DFT results

Task: estimate the DFT-PBE result for the (100) surface of Sc3In2GaN6 in C2/m (4.8 Å film).
Answer: work function 3.96 eV

Task: estimate the DFT-PBEsol result for the (100) facet of tetragonal TaNbSe₈ (tantalum niobium selenide) in P422 (t_film = 11.8 Å).
Answer: work function 5.27 eV

Q: What does revPBE give for the (110) facet of B1 indium phosphide (t_film = 9.7 Å)?
A: The work function is 4.46 eV.
In the lab, InP (F-43m) shows a work function of 4.65 eV ((110) face).

Q: What does DFT (LDA) give for a sheet of 2H-niobium disulfide (thickness of 2 layers)?
A: The work function is 6.36 eV.

Task: estimate the DFT-r2SCAN result for the (11-20) surface of ThAl2 in P6/mmm (4.4 Å film).
Answer: work function 4.02 eV

Q: What does DFT (LDA) give for the (112̄0) facet of rhombohedral TiCrC₂ (titanium chromium carbide) in R3̄m (t_film = 5.9 Å) (remark: doubtful)?
A: The work function is 4.61 eV.

Task: estimate the DFT-PBE result for the (111) surface of NiSi2 in Fm-3m (12.4 Å film).
Answer: work function 4.58 eV
In experiments on NiSi2 (Fm-3m), the work function is 5.03 eV.

Q: What does DFT-PBE give for the (100) facet of monoclinic As1 Nb1 P1 in C2/m (t_film = 16.1 Å)?
A: The work function is 4.66 eV.

Task: estimate the DFT-r2SCAN result for a sheet of Nb1 S3 Se1 W1 (remark: doubtful).
Answer: work function 5.99 eV

Task: estimate the DFT-PBEsol result for the (11-20) surface of ScTaC2 in R-3m (9.5 Å film).
Answer: work function 3.68 eV

Task: estimate the DFT-PBEsol result for the (100) facet of orthorhombic NiCu₂ intermetallic in Immm (t_film = 6.2 Å).
Answer: work function 4.62 eV

Q: What does DFT-PBEsol give for a (001) film of aluminum (approx. thickness 10 Å, Ag instead of the outermost Al)?
A: The work function is 4.43 eV.